DFT results

Ga$_{3}$AsP$_{2}$ (Cc) was studied in r2SCAN, where its mean atomic volume equals 21 Å3/atom.

Within PBE, zinc-blende CdS (F-43m) is found to have a mean atomic volume of 26 Å3/atom. In experiments on it, the volume is 24.81 Å³/atom (diffraction).

Within SevenNet-l3i5+D3(BJ) (machine-learned potential), ordered Zr$_{0.5}$Ti$_{0.5}$O$_{2}$ (I-4m2) is found to have a mean atomic volume of 13 Å3/atom.

tetragonal gamma-AlLiO$_{2}$ was studied in PET-MAD-S 1.6 (machine-learned potential), where its mean atomic volume equals 10 Å3/atom. When it is measured, the volume is 10.52 Å³/atom (diffraction).

Sn$_{3}$S$_{2}$Se$_{4}$ (Cm) was studied in MACE-MPA-0+D3(BJ) (machine-learned potential), where its mean atomic volume equals 25 Å3/atom.

matlockite-type BaFI (P4/nmm) was studied in PBE, where its mean atomic volume equals 30 Å3/atom. Measurements on BaFI (P4/nmm) find a volume of 28.74 Å³/atom (diffraction).

Zn$_{2}$CdTe$_{2}$Se (P3m1) was studied in PBE, where its mean atomic volume equals 30 Å3/atom.

WMoO4 (Cmmm) was studied in PET-MAD-S 1.6 (machine-learned potential), where its mean atomic volume equals 11 Å3/atom.

In2Ga2As2SbP (Pm) was studied in PBEsol, where its mean atomic volume equals 26 Å3/atom.

Within PBEsol, CsI (Fm-3m) is found to have a mean atomic volume of 56 Å3/atom. In the lab, CsI (Pm-3m) shows a volume of 47.62 Å³/atom (diffraction).

GaAgSeS (I2$_{1}$2$_{1}$2$_{1}$) was studied in PBEsol, where its mean atomic volume equals 22 Å3/atom.

Within PET-OMat-S (machine-learned potential), ordered Mg$_{0.25}$Zn$_{0.75}$S$_{0.25}$Se$_{0.25}$Te$_{0.5}$ (Pm) is found to have a mean atomic volume of 26 Å3/atom.

Within LDA, WC-type VN is found to have a mean atomic volume of 8 Å3/atom. When VN (Fm-3m) is measured, the volume is 8.79 Å³/atom (diffraction).

Within SevenNet-l3i5 (machine-learned potential), In$_{3}$AsSb$_{2}$ (P3m1) is found to have a mean atomic volume of 34 Å3/atom.

Within MACE-MPA-0+D3(BJ) (machine-learned potential), ordered Ga$_{0.5}$Al$_{0.5}$N (Cm) is found to have a mean atomic volume of 11 Å3/atom.

Within PBEsol, α-LiBO$_{2}$ is found to have a mean atomic volume of 9 Å3/atom. Measurements on it find a volume of 9.26 Å³/atom (diffraction).